DFT results

Q: What does r2SCAN0 give for Ca24Mg7HgO32 (calcium magnesium mercury oxide) [Fmmm]?
A: The computed bandgap is 5.21 eV.

Q: What does HSE06 hybrid DFT give for OsGa15Si8Te8 [C2]?
A: The computed bandgap is 0.00 eV.

Q: What does HSE06+D3 give for SrSnS3 (strontium tin sulfide) [Pnma]?
A: The computed bandgap is 1.63 eV.

Task: estimate the G0W0 with spin-orbit coupling result for MgZnSn2As4 (magnesium zinc tin arsenide) [I-4].
Answer: computed bandgap 0.95 eV

Task: estimate the HSE06 hybrid DFT result for Ba2ZnSe3 (barium zinc selenide) [Pnma].
Answer: computed bandgap 2.66 eV

Q: What does HSE06 hybrid DFT give for Ca3Hf2O7 [Ccce]?
A: The computed bandgap is 5.54 eV.

Q: What does DFT (PBEsol) give for intermetallic La4Au [I4/m]?
A: The computed bandgap is 0.00 eV.

Q: What does HSE06 hybrid DFT give for Ca2Ga2GeO7 [P21]?
A: The computed bandgap is 4.96 eV.

Q: What does r2SCAN meta-GGA give for Ba3Ti2O7 (barium titanium oxide) [I4/mmm] (non-spin-polarized)?
A: The computed bandgap is 2.30 eV.

Task: estimate the r2SCAN+rVV10 result for YSc2O4 (yttrium scandium oxide) [Cmmm].
Answer: computed bandgap 0.00 eV

Q: What does evGW0 give for SrZrO3 (strontium zirconium oxide) [Pnma]?
A: The computed bandgap is 6.20 eV.

Q: What does DFT (PBEsol) give for intermetallic TiW2Re [Immm]?
A: The computed bandgap is 0.00 eV.

Q: What does r2SCAN+U+rVV10 give for CoAs2O6 [P-31m]?
A: The computed bandgap is 3.13 eV.

Q: What does HSE06 hybrid DFT give for Y2ZnO4 (yttrium zinc oxide) [C2/m]?
A: The computed bandgap is 4.63 eV.

Q: What does HSE06 hybrid DFT give for Fe4Ta2O9 (iron tantalum oxide) [P-1]?
A: The computed bandgap is 2.66 eV.

Task: estimate the HSE06 hybrid DFT result for intermetallic Ir2Ga [Pnma].
Answer: computed bandgap 0.00 eV

Q: What does HSE06 hybrid DFT give for Ba2Ga6O11 (barium gallium oxide) [Pnnm]?
A: The computed bandgap is 4.56 eV.

Q: What does HSE06 hybrid DFT give for CaGeSe2 [Pnma]?
A: The computed bandgap is 1.65 eV.

Task: estimate the r2SCAN meta-GGA result for Gd-123 (Ba2GdCu3O7).
Answer: computed bandgap 0.00 eV

Task: estimate the HSE06 hybrid DFT result for K2SiN2 [Ibam].
Answer: computed bandgap 3.23 eV

Task: estimate the HSE06 hybrid DFT result for Na2HgSiTe4 [C2].
Answer: computed bandgap 1.97 eV

Q: What does HSE06 hybrid DFT give for Gd24Ga7AlO48 (gadolinium gallium aluminum oxide) [Cm]?
A: The computed bandgap is 5.35 eV.

Task: estimate the r2SCAN meta-GGA result for TcSi15C16 [I-43m].
Answer: computed bandgap 0.00 eV

Q: What does HSE06 hybrid DFT give for orthorhombic La2CoO4?
A: The computed bandgap is 3.07 eV.

Task: estimate the HSE06 hybrid DFT result for Sr2Ge2Se5 [P21/c].
Answer: computed bandgap 2.16 eV

Q: What does GW (G0W0@r2SCAN) give for SrNd2Se4 [I-42d] (remark: 4f levels left out)?
A: The computed bandgap is 3.06 eV.

Task: estimate the HSE06 hybrid DFT result for beta-TeO3.
Answer: computed bandgap 3.02 eV
When it is measured, the band gap is 3.25 eV (VF3-type rhombohedral (phase I, beta-TeO3), powder).

Q: What does HSE06+D3 give for TlBrF [P4/mbm]?
A: The computed bandgap is 2.52 eV.

Task: estimate the DD-r2SCANH with spin-orbit coupling result for monoclinic InVO4 [C2/m].
Answer: computed bandgap 5.69 eV

Task: estimate the HSE06 hybrid DFT result for ordered AgTe0.5S1.5 [Cc].
Answer: computed bandgap 1.97 eV

Q: What does DD-r2SCANH with spin-orbit coupling give for chalcopyrite AgGaS2?
A: The computed bandgap is 2.60 eV.
When AgGaS2 (I-42d) is measured, the band gap is 2.7 eV (chalcopyrite, 298 K).

Task: estimate the HSE06+D3 result for CdGa4P4S [R3m].
Answer: computed bandgap 2.33 eV